DFT results

Calculations on HfCu (space group Pm-3m) with GGA-PBEsol yield a volume of 16.3 Å³/atom.
Calculations on ordered Zr<sub>0.5</sub>Ti<sub>0.5</sub>GeSi (space group P2) with GGA-PBE yield a volume of 16.4 Å³/atom.
In the lab, SiC (R3m) shows a volume of 10.36 Å³/atom (diffraction). With r²SCAN, we obtain for 4H-SiC a volume of 10.3 Å³/atom.
Experiment gives SnKAs (P63mc) a volume of 31.13 Å³/atom (diffraction). With MS2, we obtain for SnKAs (space group P6<sub>3</sub>mc) a volume of 31.3 Å³/atom.
Calculations on TiVSi<sub>2</sub> (space group Cmmm) (-1.5% uniaxial deformation along [001]) with GGA-PBEsol yield a volume of 13.3 Å³/atom.
With GGA-PBEsol, we obtain for CoTi (space group Pm-3m) (12 GPa) a volume of 11.9 Å³/atom.
Calculations on GeSiCSn (space group Cm) ((001) plane strained biaxially by -3%) with GGA-PBE yield a volume of 18.1 Å³/atom.
Experiment gives CoAs (Cmcm) a volume of 13.43 Å³/atom (diffraction). Calculations on CoAs (space group P63/mmc) with GGA-PBEsol yield a volume of 13.3 Å³/atom.